crystal  space group  system  experiment  functional  cell volume per atom [Å³ per atom]
SeSi2Sn4Te  P-6m2  -  -  PET-MAD-S 1.6 (machine-learned potential)  25.2
Cu2HgPbS4  I-42m  -  -  DFT (r2SCAN)  22.2
Ba4Bi2S  I4/mmm  at 3 GPa  -  DFT (r2SCAN)  41.2
In2La2MgZn  Immm  -  -  DFT (r2SCAN)  27.7
MoSe3Sn2Te3  P3m1  -  -  rev-vdW-DF2  26.7
HfSe2SnTe2  P3m1  external pressure of 6 GPa  -  r²SCAN+D3(BJ)  25.0
F6KU  R-3  -  -  HISS  17.4
IrMn3Si  P212121  -  -  DFT (PBE)  13.3
C6Si2TiW3  P3m1  -  -  MACE-MPA-0 (machine-learned potential)  12.0
NaAlSiSe4  I-4  -  -  SevenNet-l3i5 (machine-learned potential)  28.3
TiNi  P4/nmm  -  TiNi (P21/m): volume 13.69 Å³/atom (diffraction)  MS0  13.4
C3Ga2V5  R-3m  -  -  DFT (r2SCAN)  11.2
MoN2Ru3  P3m1  -  -  DFT (r2SCAN)  11.3
Cu5O4PTe  P4/nmm  -  -  r²SCAN+D4  12.9
Pb3Se2SnTe2  P4mm  -  -  DFT (r2SCAN)  32.1
HfMoSi4W2  Pmmm  -  -  DFT (r2SCAN)  15.0